Computed values

Ga4 Se3 Sn1 Te1 (Pnma) / r²SCAN+rVV10 / calculated band-gap energy 1.45 eV
Tl2CdSe2 (thallium cadmium selenide) (Ibam) / DFT-HSE06 / calculated band-gap energy 1.40 eV
F3 Sb1 (R-3) / r²SCAN+rVV10 / calculated band-gap energy 5.22 eV [experimental value: F3 Sb1 (Ama2): optical gap 4.3 eV (UV-vis-NIR absorption edge)]
La2MgO4 (Cmce) / DFT-HSE06 / calculated band-gap energy 4.56 eV
WMo2Se6 (tungsten molybdenum selenide) (P3m1) / DFT-HSE06 / calculated band-gap energy 1.45 eV
Br2 F2 Pb1 Sr1 (P4mm) / DFT-HSE06 / calculated band-gap energy 4.32 eV
LaCdI5 (lanthanum cadmium iodide) (C2/m) / HSE06+D3 / calculated band-gap energy 2.63 eV
Li10MgSn6F36 (lithium magnesium tin fluoride) (P312) / r²SCAN+rVV10 / calculated band-gap energy 6.40 eV
defect chalcopyrite HgGa2S4 / evGW0 / calculated band-gap energy 3.14 eV [experimental value: band gap 2.84 eV]
As1 Au1 Ba1 Li1 Sb1 (P4/nmm) / DFT-r2SCAN / calculated band-gap energy 0.00 eV
BaAu2S2 (I41/amd) / DFT-HSE06 / calculated band-gap energy 2.46 eV [experimental value: optical gap 2.49 eV (at an unstated temperature)]
Na4 O9 P2 Ti1 (Aem2) / DFT-HSE06 / calculated band-gap energy 4.62 eV
Ag2PtBr6 (silver platinum bromide) (P-31m) / DFT-HSE06 / calculated band-gap energy 1.23 eV
RbCdSb (rubidium cadmium antimonide) (P6_3/mmc) / DFT-HSE06 / calculated band-gap energy 0.67 eV
La1 P1 S4 (I4_1/acd) / r²SCAN+rVV10 / calculated band-gap energy 2.85 eV
Ga2S3 (C2/m) / DFT-HSE06 / calculated band-gap energy 1.68 eV [experimental value: Ga2S3 (α): band gap 3.42 eV (77 K, transmission and reflectivity)]
NbON (I41md) / r²SCAN+rVV10 / calculated band-gap energy 1.41 eV [experimental value: NbON (P21/c): band gap 2.1 eV (film)]
K2NaZn3P3 (potassium sodium zinc phosphide) (P-6m2) / DFT-HSE06 / calculated band-gap energy 1.46 eV
ErNb3C4 (erbium niobium carbide) (P2/c) / DFT-r2SCAN (remark: 4f levels left out) / calculated band-gap energy 0.00 eV
Na2LiSb (sodium lithium antimonide) (P6_3/mmc), start: r²SCAN / GW (G0W0 from r²SCAN) / calculated band-gap energy 1.83 eV
HoLuO3 (holmium lutetium oxide) (Pnma) / DFT-r2SCAN (remark: 4f levels left out) / calculated band-gap energy 4.83 eV
CsRbO (cesium rubidium oxide) (F-43m) / r²SCAN+rVV10 / calculated band-gap energy 1.89 eV
Cs2W2O7 (R-3m) / r²SCAN+rVV10 / calculated band-gap energy 5.05 eV
gahnite (ZnAl2O4) / DFT-HSE06 / calculated band-gap energy 5.99 eV
Bi1 Br1 S1 (Pmmn), no spin / r²SCAN+rVV10 / calculated band-gap energy 1.74 eV [experimental value: Bi1 Br1 S1 (Pnma): optical gap 1.96 eV (optical absorption)]
ThCu2As2 (thorium copper arsenide) (P-3m1) / DFT-HSE06 / calculated band-gap energy 0.47 eV
TlAlO2 (thallium aluminum oxide) (R32) / DFT-HSE06 / calculated band-gap energy 3.40 eV
VCoP2 (vanadium cobalt phosphide) (P-3m1) / DFT-r2SCAN / calculated band-gap energy 0.00 eV
Cs2 S1 Se1 Te1 (Cc) / DFT-HSE06 / calculated band-gap energy 1.81 eV
DyBiO3 (dysprosium bismuth oxide) (R3c) / DFT-HSE06 (remark: 4f levels left out) / calculated band-gap energy 4.27 eV
Cd1 Ge1 Li2 O4 (I-4) / DFT-HSE06 / calculated band-gap energy 4.10 eV
intermetallic LaIr2In6Ga3 (P6/mmm) / DFT-PBEsol / calculated band-gap energy 0.00 eV